Calculated properties

Calculations on a (100) surface slab of SnGeO4 (thickness ≈ 10 Å, indexed as {110} in the underlying tetragonal cell, S substituted for the outermost O) with DFT (PBEsol) yield a workfunction of 5.87 eV.
With rev-vdW-DF2, we obtain for NbWCN (space group P3m1) a mean density of states in a window of roughly ±0.4 eV centred on EF of 0.252 states/eV per atom.
With SevenNet-0 (machine-learned potential), we obtain for the (100) surface of Ni2GaSb (space group Pmn21, no. 31) (7.3 Å thin film) a surface formation energy of 1.05 J/m2.
Calculations on the (11-20) surface of Al2CS (space group R3m, no. 160) (8.6 Å thin film) with DFT (r2SCAN) yield an E_vac − E_VBM of 4.74 eV.
Calculations on tungsten with DFT (PBE) yield a mean density of states in a window of roughly ±0.4 eV centred on EF of 0.458 states/eV per atom.
Calculations on the (001) surface of silicon (H-passivated thin film, t = 5.4 Å) with DFT (r2SCAN) yield an E_vac − E_VBM of 5.57 eV.
Measurements on MoTe2 (P63/mmc) find an electron affinity of 4.14 eV (film, 5.6 nm, UPS valence edge combined with the Tauc gap). Calculations on a sheet of 2H-MoTe2 (space group P63/mmc) (3 layers) with HSE06@PBE yield an E_vac − E_CBM of 3.62 eV.
Calculations on the (100) surface of WMoN2 (space group Pnnm, no. 58) (7.3 Å thin film) with DFT (PBEsol) yield a mean density of states in a window of roughly ±0.2 eV centred on EF of 0.414 states/eV per atom.
With DFT (PBEsol), we obtain for a (10-11) film of Te (about 15 Å thick, with Se for the outermost Te) a workfunction of 5.61 eV.
Calculations on Bi2FeRuO6 (space group R3) with DFT (r2SCAN) (remark: doubtful: it includes the strain energy of another functional's geometry) yield a formation enthalpy of -1.27 eV/atom.
Calculations on HfTa2Ge2Si4 (space group C222) with DFT (PBEsol) yield a cell length a of 4.871 Å, a length of lattice vector b of 8.412 Å, a c of 6.714 Å, a D_calc of 9.632 g/cm3, an average nearest-neighbour interatomic distance of 2.594 Å and a separation of the closest pair of atoms of 2.536 Å.
Calculations on the (11-20) surface of ScCu2N2Cl (space group P-6m2) (6.3 Å film) with DFT (r2SCAN) yield a workfunction of 4.69 eV.
With PBE+D3(BJ), we obtain for Si2SeS3 (space group Cm, no. 8) an electron effective mass of 0.85 mₑ.
Calculations on the (11-20) surface of iron palladium (space group R-3m, no. 166) (5.4 Å thin film) with DFT (LDA) yield a magnetic moment per atom of 1.66 μ_B/atom.
Calculations on the (010) surface of SnSi2 (space group Imm2, no. 44) (H-passivated thin film, t = 18.6 Å) with DFT (PBEsol) yield a computed minimum direct band gap of 0.438 eV.
In the lab, ThFe4Al8 (I4/mmm) shows an ordered moment of 1 μB (powder, for Fe, 1.5 K, neutron diffraction). With r²SCAN+rVV10, we obtain for ThFe4Al8 (space group C2/m, no. 12) a mean density of states in a window of roughly ±0.4 eV centred on EF of 0.512 states/eV per atom, a spin polarisation near the Fermi level of -36.01 % and a largest local magnetic moment (spin contribution) of 2.015 μ_B.
With DFT (PBE), we obtain for MgGeSn2O6 (space group R3, no. 146) a cell length a of 5.452 Å, a c of 14.79 Å, a D_calc of 5.628 g/cm3, an average nearest-neighbour interatomic distance of 2.095 Å and an average distance from Sn to its 6 nearest neighbors of 2.116 Å.
When PtS2 (P-3m1) is measured, the volume is 18.26 Å³/atom (diffraction). Calculations on platinum disulfide (space group P-3m1, no. 164) with PBE+D3(BJ) yield an atomic volume of 17.3 Å^3/atom.
Calculations on a sheet of Hf3SSe5 (space group R3) (2 layers) with HSE06@PBE yield an E_vac − E_CBM of 4.64 eV.
Calculations on the (110) surface of MnCo2Ni (space group Pmm2) (4.1 Å film) with DFT (PBE) yield an average nearest-neighbour interatomic distance of 2.391 Å, a distance between the top and bottom atomic planes of the slab of 2.491 Å and a separation of the closest pair of atoms of 2.336 Å.
With DFT (PBE), we obtain for Sb replacing Se (Sb_Se) (site 2 of 3) in Cu2SSe (space group P3m1, no. 156) (with 11.1% antimony) a mean density of states in a window of roughly ±0.4 eV centred on EF of 0.335 states/eV per atom.
Calculations on the (110) surface of AlGaAs2 (space group P4/mmm, no. 123) (8.0 Å thin film) with DFT (PBE) yield an average nearest-neighbour interatomic distance of 2.625 Å, a distance between the top and bottom atomic planes of the slab of 5.711 Å and a separation of the closest pair of atoms of 2.531 Å.
Calculations on the (11-20) surface of CoAgAl4 (space group R-3m, no. 166) (8.3 Å thin film) with DFT (r2SCAN) yield a mean density of states in a window of roughly ±0.2 eV centred on EF of 0.491 states/eV per atom.
With DFT (PBEsol), we obtain for Au2In2SnSb (space group Amm2, no. 38) a mean density of states in a window of roughly ±0.4 eV centred on EF of 0.398 states/eV per atom.
With DFT (PBEsol), we obtain for Au replacing Ni (Au_Ni) in tetragonal nickel chromite (1 out of 4) a cell length a of 5.863 Å, a c of 8.338 Å, an average of the 4 shortest interatomic distances from the doping site of 2.136 Å and a relative change in volume per atom of 3.343 %.
With DFT (PBEsol), we obtain for the (001) surface of germanium (space group P43212, no. 96) (H-passivated thin film, t = 3.6 Å) an E_vac − E_VBM of 5.72 eV.
Calculations on marcasite sodium superoxide with DFT (PBEsol) yield a mean density of states in a window of roughly ±0.2 eV centred on EF of 1.107 states/eV per atom.
With DFT (r2SCAN), we obtain for the neutral vacancy (Va_La) in fcc lanthanum (space group Fm-3m, no. 225) (cell size N_atoms = 36) (remark: doubtful: the cell, or its vacuum, may be too small for this result) a mean outward relaxation of the nearest neighbours around the defect of 0.058 Å and a largest atomic shift in the host crystal of 0.125 Å.
Calculations on Si3C (space group R3m, no. 160) with DFT (LDA) yield a mean density of states in a window of roughly ±0.4 eV centred on EF of 0.229 states/eV per atom.
Calculations on Ce replacing Y (Ce_Y) in YIn2AlO6 (space group R3, no. 146) (with 14.3% cerium) with DFT (PBEsol) (remark: doubtful: the moment doesn't fit the electron count, so bands are partly filled on this k-mesh) yield a computed maximum gap around the Fermi energy of 2.470 eV and a computed HOMO-LUMO gap of 0.000 eV.
Calculations on MnFe2 (space group Fmmm, no. 69) with MEAM (force field) yield a G_Hill of 74.23 GPa, a modulus of elasticity (Hill average) of 193.1 GPa, a Poisson's ratio (Hill) of 0.301, a polycrystalline longitudinal sound velocity of 5.797 km/s, a S-wave velocity of the polycrystalline material of 3.094 km/s and a Debye temperature from elastic wave velocities of 450.8 K.
With DFT (PBEsol), we obtain for the (010) surface of PtPdGeSi (space group Pmc21, no. 26) (18.3 Å thin film) a surface formation energy of 1.76 J/m2.